First-principles data

tetragonal potassium selenide (space group #136) by hybrid DFT (HSE06) → calculated band gap 2.30 eV
trigonal As2Cl9Cs3 (space group #164) by hybrid DFT (HSE06) → calculated band gap 3.20 eV
triclinic Ba2Ge5S12 (space group #1) by hybrid DFT (HSE06) → calculated band gap 2.63 eV
tetragonal calcium titanate perovskite by r2SCANh → calculated band gap 3.60 eV; vs experiment: CaTiO3 (Pnma): band gap 3.5 eV (powder)
trigonal palladium trifluoride (space group #163) by DFT (r2SCAN) → calculated band gap 1.16 eV
LiBe3AlO5 (space group P63mc) by hybrid DFT (HSE06) → calculated band gap 9.13 eV
orthorhombic LiSrAs (lithium strontium arsenide) (space group #62) by hybrid DFT (HSE06) → calculated band gap 1.69 eV
tetragonal CsAgI3 (cesium silver iodide) (space group #139) by r2SCAN+rVV10 → calculated band gap 0.00 eV
triclinic CuPuO2(OH)4·2H2O (space group #1) by r2SCAN+rVV10 → calculated band gap 0.95 eV
tetragonal CaLaMgH7 (calcium lanthanum magnesium hydride) (space group #107) by DFT (r2SCAN) → calculated band gap 0.48 eV
tetragonal potassium aluminum hydride (space group #141) by hybrid DFT (HSE06) → calculated band gap 6.27 eV
orthorhombic lanthanum nickel carbide (space group #38) by DFT (r2SCAN) → calculated band gap 0.00 eV; vs experiment: band gap 0 eV (CeNiC2 type, a metal, no gap)
trigonal As3BiSi6 (space group #164) by r2SCAN+rVV10 → calculated band gap 0.00 eV
orthorhombic ordered AgI0.5Br0.5 (space group #33) by hybrid DFT (HSE06) → calculated band gap 2.46 eV
monoclinic GeHf3O8 (space group #13) by hybrid DFT (HSE06) → calculated band gap 6.04 eV
tetragonal lutetium oxyiodide (space group #129) by r2SCAN+D3 → calculated band gap 3.68 eV
rhombohedral AsLi3P2Y2 (space group #160) by hybrid DFT (HSE06) → calculated band gap 0.20 eV
orthorhombic ClGaS (space group #31) by DFT-PBE → calculated band gap 2.93 eV
cubic MgS2 (magnesium sulfide) (space group #205) by HSEsol → calculated band gap 3.49 eV
Bi2AlS4Cl (space group C2/m) by HSE06+D3 → calculated band gap 2.42 eV
monoclinic silver thiophosphate (space group #5) by hybrid DFT (HSE06) → calculated band gap 2.46 eV; vs experiment: Ag3PS4 (Pmn21): optical gap 2.43 eV (at room temperature, by diffuse reflectance)
tetragonal GeN4SnZn2 (space group #121) by DFT (r2SCAN) → calculated band gap 0.87 eV
SrCaAg2As2 (space group P-3m1) by hybrid DFT (HSE06) → calculated band gap 0.31 eV
monoclinic hypochlorous acid (space group #9) by hybrid DFT (HSE06) → calculated band gap 4.37 eV
C2H2N3Cl (space group P21) by r2SCAN+D4 → calculated band gap 4.43 eV
trigonal Rb3Bi2Br9 (rubidium bismuth bromide) (space group #164) by r2SCAN+rVV10 → calculated band gap 2.74 eV; vs experiment: Rb3Bi2Br9 (orthorhombic, Pnma): band gap 2.62 eV
HgF2 (space group P-62m) by r2SCAN+rVV10 → calculated band gap 1.39 eV
orthorhombic intermetallic Mg13Ni2Pb2 (space group #71) by DFT (r2SCAN) → calculated band gap 0.00 eV
La2BeP4 (space group I-42d) by DD-r2SCANH with spin-orbit coupling → calculated band gap 0.65 eV
BAsO4 (space group C2221) by hybrid DFT (HSE06) → calculated band gap 6.34 eV
Ge3Te2S4 (space group Fdd2) by HSEsol → calculated band gap 2.36 eV
CuCdPS4 (space group P-42c) by hybrid DFT (HSE06) → calculated band gap 3.05 eV